First-principles data

According to PBEsol, tetragonal ordered K$_{0.25}$Rb$_{0.75}$AgSe [I4mm] has a cell volume per atom of 26.6 A^3/atom.
According to r2SCAN+D3(BJ)-ATM, trigonal Mg$_{2}$O$_{4}$Ti [P$\bar{3}$m1] has a cell volume per atom of 11.2 A^3/atom.
At the optB86b-vdW level, cubic Au$_{2}$InPd [F$\bar{4}$3m] shows a cell volume per atom of 17.6 A^3/atom.
At the rVV10 level, SiH3Cl [Pmn21] shows a cell volume per atom of 15.2 A^3/atom.
According to r2SCAN, monoclinic ordered Mg$_{0.5}$Zn$_{0.5}$S$_{0.75}$Se$_{0.25}$ [Pm] (ε_[010] = -1.6%, uniaxial) has a cell volume per atom of 21.8 A^3/atom.
According to HSE06, rhombohedral BaO$_{3}$Sb [R$\bar{3}$] has a cell volume per atom of 15.2 A^3/atom.
At the PBEsol level, rhombohedral Br$_{3}$CsPb [R$\bar{3}$c] ((0001) plane strained biaxially by +1.5%) shows a cell volume per atom of 39.7 A^3/atom. Measurements on unstrained Br3CsPb (Pnma) find a volume of 39.66 Å³/atom (293 K, diffraction).
At the r2SCAN level, rhombohedral Ag$_{3}$K$_{3}$P$_{2}$ [R$\bar{3}$m] shows a cell volume per atom of 26.4 A^3/atom.